DFT results

compound & symmetry & case & experiment & method & remark & result \\
\hline
MoSeTe & P-3m1 & sheet, 1 layer & - & revTPSS & doubtful: it includes the strain energy of another functional's geometry & formation energy -0.47 eV per atom \\
2H-InSe & P6$_{3}$/mmc, No. 194 & ε$_{biaxial}$ = -4.5%, strain plane (0001) & InSe (P63/mmc): band gap = 1.34 eV (as the energy of the lowest free exciton, at 17 K, by optical absorption, on a single crystal) & HSE06@PBE & - & calculated widest gap near the Fermi level 1.817 eV; calculated gap between filled and empty levels 1.817 eV \\
ZnTe & P63mc & neutral Zn vacancy (site 2 of 2), 32-atom cell & undoped ZnTe (F-43m): band gap = 2.26 eV & DFT (PBE) & - & calculated widest gap near the Fermi level 1.342 eV; calculated gap between filled and empty levels 0.000 eV \\
Ga$_{2}$AlAs$_{3}$ & I$\bar{4}$m2, No. 119 & Zn$_{Ga}$ center, site fraction 1/10 & - & DFT (PBE) & - & substitution energy 0.82 eV \\